Compound  Space group  Theory  Remark  Result  expt.
BiTaO4  Pnna  HSE06  -  calculated E_gap 4.5 eV  BiTaO4 (phase not stated): band gap 2.7 eV
I4/mcm Ta2Ni(110) on R-3m PdCoO2(0001)  -  r²SCAN+rVV10  -  work of separation 6.22 J m-2; closest atomic contact across the interface 2.59 Å; work function difference (Ta2Ni minus PdCoO2) -0.499 eV  -
hexagonal MoP(0001)/cubic Mg2GeO4(111) interface  -  r²SCAN+rVV10  -  closest atomic contact across the interface 1.93 Å; potential step due to the interface dipole -2.63 eV  -
orthorhombic Ca2Si(001) on rhombohedral RbNdO2(10-14)  -  r²SCAN+rVV10 with HSE06 band edges  4f levels left out  Ev(Ca2Si) - Ev(RbNdO2) 3.21 eV; Ec(Ca2Si) - Ec(RbNdO2) -0.899 eV  -
cubic VH2(110)/rhombohedral Ba3W2O9(01-12) interface  -  r²SCAN+rVV10  this method failed a lab check: work of separation  work of separation 0.916 J m-2  -
tetragonal zirconia-structured HfO2(101) covered by Sb(0001)  -  r²SCAN+rVV10  this method failed a lab check: a work of adhesion's change between two substrates  work of separation 0.340 J m-2; Wad (capped at 2γ_metal) 0.344 J m-2; angle of contact 81.7 degrees  -
Pca21 HfO2(100) on I-42d SiO2(110)  -  r²SCAN+rVV10 with HSE06 band edges  -  Ev(HfO2) - Ev(SiO2) 1.40 eV; Ec(HfO2) - Ec(SiO2) -0.385 eV  -
Pnma GeS(100) on I4/mmm BaO2(110)  -  r²SCAN+rVV10  -  work of separation 0.511 J m-2; closest atomic contact across the interface 1.98 Å; potential step due to the interface dipole 1.43 eV  -
amorphous Zr1O1.45N0.36 on 4H-SiC  -  r²SCAN with hybrid band edges  a learned potential made the glass; this method failed a lab check: barrier for electrons  electron tunneling barrier -0.127 eV  -
cubic AlAs(110) on monoclinic Bi2In4S9(001)  -  r²SCAN+rVV10 with HSE06 band edges  -  Ev(AlAs) - Ev(Bi2In4S9) 0.838 eV; Ec(AlAs) - Ec(Bi2In4S9) 0.514 eV  -
hexagonal Lu(0001)/hexagonal Tb(0001) interface  -  r²SCAN+rVV10  -  work of separation 2.39 J m-2; closest atomic contact across the interface 3.17 Å; work function difference (Lu minus Tb) 0.245 eV  -
P6422 TaSi2(10-11) on R-3m Sr2NI(11-20), fit 3  -  r²SCAN+rVV10 with HSE06 band edges  this method failed a lab check: a barrier's change between two metals on one substrate  Schottky barrier height for electrons 1.01 eV; Schottky barrier height for holes 1.79 eV  -
MoS2 on Mo0.75W0.25Se2  -  r²SCAN+rVV10 with HSE06 band edges  -  Ec(MoS2) - Ec(Mo0.75W0.25Se2) -0.408 eV  -
cubic RbAu(110)/cubic Si(111) interface  -  r²SCAN+rVV10  -  closest atomic contact across the interface 2.41 Å  -
cubic Fe3Ge  No. 225  r2SCAN  -  total magnetic moment per atom 1.8 μ_B/atom  saturation moment per atom 1.323 μB (saturation magnetisation)
Fd-3m ZnGa2O4(100) on R-3m LiCoO2(10-14), fit 2  -  r²SCAN+rVV10  -  work of separation 1.60 J m-2; closest atomic contact across the interface 1.90 Å; potential step due to the interface dipole -0.395 eV  -